DFT results

With MS2, we obtain for Ba3Sr [Fm-3m] a N(E) within ~0.2 eV of EF of 1.523 states/eV per atom and a ⟨vF⟩ of 2.464 10⁵ m/s.
Calculations on hexagonal TaRh3 [P63/mmc] with SevenNet-0 (machine-learned potential) yield a V/N of 14.9 Å³ per atom. As measured, TaRh3 (Pm-3m) has a volume of 14.38 Å³/atom (diffraction).